Computed values

Crystal; Symmetry; System; Functional; Remark; Result; lab value
tetragonal Ti2FePtCo2Al2; P-4m2; -; DFT (PBEsol); -; formation enthalpy -0.7 eV per atom; -
rhombohedral perovskite LaAlO3; -; +1.2% shear, axes [1-100] and [11-20]; PBEsol+D3(BJ); -; electron effective mass m* 0.62 m_0; -
tetragonal HgCr2O4; I41/amd; -2% isotropic strain within the (100) plane; DFT (PBEsol); -; magnetic moment 0.0 Bohr magnetons per atom; -
trigonal In2Al4As5Sb; P3m1; +0.5% isotropic strain within the (0001) plane; r2SCAN0; -; calculated bandgap energy 2.1 eV; -
CdGa3; Cmmm; +2% uniaxial strain along [010]; HSE06 hybrid DFT; -; "density of states within about 0.2 eV of the Fermi energy 0.274 states/eV per atom; average Fermi velocity 13.82 10⁵ m/s"; -
triclinic C42H24N16S2; P-1; -; DFT-LDA; -; density of states within about 0.4 eV of the Fermi energy 0.067 states/eV per atom; -
monoclinic HfSi6CGe6; Cm; -; r2SCAN meta-GGA; -; "D_calc 4.839 g/cm^3; average nearest-neighbor distance 2.275 Å; lattice parameter along the a axis 16.41 Å; lattice parameter b 3.842 Å; unit cell dimension c 9.609 Å; lattice angle β of the conventional cell 115.8 degrees"; -
tetragonal CaPbTe2; P4/mmm; -; RPA@r2SCAN; doubtful: it includes the strain energy of another functional's geometry; formation enthalpy -1.2 eV per atom; -
cubic TiSe2; Pa-3; -; DFT-LDA; -; mean atomic volume 20 Å³ per atom; TiSe2 (P-3m1): volume = 21.60 Å³/atom (diffraction)
monoclinic ordered Cu2ZnSn0.5Ge0.5Se4; C2; at 0.5 GPa; HSE06 hybrid DFT; doubtful: the cell may not be fully relaxed; mean atomic volume 23 Å³ per atom; -
La2Ir4GaSn3; P-4m2; -; SevenNet-0 (machine-learned potential); without LO-TO splitting; ω_max(Γ) 209 cm-1; -
cubic LiMgAl4; F-43m; -; r2SCAN meta-GGA; -; mean atomic volume 18 Å³ per atom; -
trigonal CdAg2C2O6; P-3; -; r2SCAN+rVV10; -; formation enthalpy -1.1 eV per atom; -
rock-salt ZnSe; -; -; r2SCAN meta-GGA; -; formation enthalpy -0.5 eV per atom; ZnSe (F-43m): formation enthalpy = -163 kJ/mol
trigonal Ni2Co4Al3; P-3m1; -; r2SCAN+rVV10; -; magnetic moment 0.7 Bohr magnetons per atom; -
orthorhombic Cu4Cd2HfSnS8; Amm2; uniaxially strained by -1.6% along [100]; DFT (PBEsol); -; "energy relative to the unstrained structure 1.215 meV/atom; tension-positive uniaxial stress -1.112 GPa"; -
tetragonal Ga2TeSe4; I4/m; uniaxially strained by -1% along [001]; CAM-B3LYP; -; "calculated E_g^dir 5.075 eV; energy relative to the unstrained structure 0.722 meV/atom; tension-positive uniaxial stress -0.871 GPa"; -
orthorhombic Zr3NbTi2Ge4; Amm2; +0.8% isotropic strain within the (100) plane; r2SCAN meta-GGA; -; "maximum distance from Nb to its first-shell neighbors 2.781 Å; ε_⊥ (normal to the (100) plane) -0.708 %"; -
tetragonal CClN; I4mm; at 1.5 GPa; rVV10; -; calculated E_g^dir 4.673 eV; -
triclinic C19Cr2Fe3O19Sb2; P-1; uniaxially strained by -3% along [010]; r2SCAN+rVV10; -; mean atomic volume 15 Å³ per atom; unstrained C19Cr2Fe3O19Sb2 (P-1): volume = 16.67 Å³/atom (293 K, diffraction)
monoclinic K2PbCl4; C2/m; +1.6% isotropic strain within the (001) plane; GLLB-SC; -; calculated bandgap energy 5.7 eV; -
orthorhombic CuCo5; Cmmm; -; DFT (PBEsol); -; lowest optical-branch frequency at the BZ center (negative for an imaginary mode) 172.3 cm-1; -
rhombohedral Mg2AgO6I; R3; R3 ordered phase, 88% dissimilar pairs; TASK; -; calculated bandgap energy 1.2 eV; -
CrSiO3; Pmma; -; rev-vdW-DF2; not the ground state; electron effective mass m* 0.62 m_0; -
orthorhombic Ti2Co3NiAl10; Amm2; uniaxially strained by +1.6% along [010]; DFT (PBEsol); -; mean atomic volume 14 Å³ per atom; -
trigonal CaBeNH; P3m1; -; r2SCAN meta-GGA; -; Debye temperature Θ_D from the average sound velocity 654.1 K; -
orthorhombic Ti2MoGe2Si4; C222; (100)-plane biaxial strain: +1.5%, cell clamped out of plane; r2SCAN-L; -; density of states within about 0.2 eV of the Fermi energy 0.326 states/eV per atom; -
monoclinic HfCl4; P2/c; -1% isotropic strain within the (001) plane; DFT-LDA; doubtful; m_h* (harmonic average over directions) 1.651 m_0; -
trigonal Ba3Mg4Zn2Sb6; P31m; -2.4% strain along [11-20], no Poisson relaxation; r2SCAN meta-GGA; -; electron effective mass m* 0.32 m_0; -
orthorhombic ordered PbS0.25Se0.5Te0.25; F222; -; r2SCAN meta-GGA; -; maximum distance from S to its first-shell neighbors 3.122 Å; -
tetragonal Cs2AgSnBr5Cl; I4mm; -; r2SCAN meta-GGA; -; "density of states within about 0.2 eV of the Fermi energy 0.135 states/eV per atom; G_Hill 11.68 GPa; VRH-averaged elastic modulus E 30.67 GPa; elastic stiffness constant C11 41.23 GPa; elastic stiffness constant C12 22.51 GPa; elastic stiffness constant C13 18.22 GPa"; -
YSO; Cm; -; HSE06 hybrid DFT; -; "D_calc 4.133 g/cm^3; average nearest-neighbor distance 2.101 Å; lattice parameter along the a axis 8.713 Å; lattice parameter b 3.976 Å; unit cell dimension c 6.355 Å; lattice angle β of the conventional cell 91.17 degrees"; -